Simulation summary

With GGA-PBEsol, we obtain for MgO (space group No. 160) (remark: without LO-TO splitting) a maximum zone-center phonon frequency (no LO-TO splitting) of 648 cm⁻¹. As measured, MgO (rocksalt, Fm-3m) has a highest zone-centre phonon of 396.5 cm⁻¹ (single crystal, 295 K, infrared reflectance).

Calculations on GeSi3 (space group R3m) with r2SCAN meta-GGA yield a theoretical smallest direct gap of 1.482 eV.

With GGA-PBEsol, we obtain for DyTi2Co2 (space group No. 69) a net spin moment of 0.97 μ_B/atom.

Calculations on Hf3SSe5 (space group No. 156) with GLLB-SC yield a theoretical electronic band gap of 1.19 eV.

With GGA-PBEsol, we obtain for ordered LiBaSb0.5As0.5 (space group No. 187) a θD^el of 254.5 K.

Calculations on HfNbO4 (space group No. 109) with PBEsol+DMFT yield a theoretical electronic band gap of 0.00 eV.

With SCC-DFTB (tight binding), we obtain for hexagonal diamond Si ([1-100]–[0001] shear strain: +1.5%) (remark: without LO-TO splitting) a maximum zone-center phonon frequency (no LO-TO splitting) of 509 cm⁻¹. In the lab, unstrained Si (4-layer polytype, P63/mmc) shows a highest zone-centre phonon of 516 cm⁻¹ (powder, Raman at room temperature).

With HSE06 hybrid DFT, we obtain for AgCuCdSnSe2S2 (space group No. 1) an average volume per atom of 24.8 Å³ per atom.

Calculations on YScV2O8 (space group No. 82) (biaxially strained by -0.75% in the (001) plane) with r2SCAN meta-GGA yield a lattice constant a of 4.904 angstrom, a c of 10.99 angstrom, a crystal density of 4.568 g/cc, an average nearest-neighbor distance of 1.810 angstrom, a min. Sc–1NN distance of 2.210 angstrom and a maximum first-shell Sc–neighbour separation r_max of 2.295 angstrom.

With r²SCAN-L, we obtain for BaZnGa3 (space group I-4m2) an average volume per atom of 22.1 Å³ per atom.

Calculations on Nb2V3Al (space group No. 166) (biaxially strained by +1.2% in the (11-20) plane) with r²SCAN-L yield a theoretical electronic band gap of 0.00 eV.

Calculations on Ga2Al2As3Bi (space group No. 35) with r2SCAN meta-GGA yield an incompressibility of 64 GPa.

Calculations on Na2SrOsO6 (space group Fm-3m) with HSE06 hybrid DFT yield a theoretical smallest direct gap of 1.955 eV.

Calculations on ZrZnInAl (space group Pmmm) with MS-B86bl yield an electronic density of states near the Fermi level (within about 0.2 eV) of 0.260 states/eV per atom and a mean magnitude of the group velocity on the Fermi surface of 8.158 10⁵ m/s.

With HSE06 hybrid DFT, we obtain for BaZnOS (space group No. 186) a formation energy of -1.90 eV atom⁻¹.

With r²SCAN+rVV10, we obtain for ordered Ti0.25Zr0.75S1.25Se0.75 (space group No. 156) (remark: doubtful: the gap is so narrow that the bands may be inverted) a mh* (harmonic average over directions) of 0.267 m_0.

Calculations on Mg2Pt3As (space group No. 166) with SevenNet-0 (machine-learned potential) yield an incompressibility of 135 GPa.

Calculations on As4SiS8 (space group No. 216) with r²SCAN+D4 yield a static dielectric constant of 26.5.

Calculations on Sc4SiSeS2 (space group No. 10) with PET-OMat-S (machine-learned potential) yield an incompressibility of 84 GPa.

Calculations on Ca2Au3 (space group No. 164) with WC yield an electronic density of states near the Fermi level (within about 0.2 eV) of 0.371 states/eV per atom and an elastic stiffness constant C33 of 94.70 GPa.

Calculations on B6N5P (space group No. 25) with SevenNet-0 (machine-learned potential) yield a minimum optical phonon frequency ω_min at the Γ point (imaginary modes negative) of 192.2 cm⁻¹.

Calculations on Sr2WO5 (space group C2/c) with GGA-PBEsol yield an electron band mass of 0.82 m_0.

With GW (G0W0 from PBEsol), we obtain for BaCN2 (space group C2/m) a theoretical electronic band gap of 4.45 eV.

With r2SCAN meta-GGA, we obtain for Ti2WNi (space group Fm-3m) (+0.5% uniaxial strain along [001]) a crystal density of 9.657 g/cc, an average nearest-neighbor distance of 2.663 angstrom, a min. Ti–1NN distance of 2.663 angstrom, a maximum first-shell Ti–neighbour separation r_max of 2.663 angstrom and an average transverse strain of -0.144 %.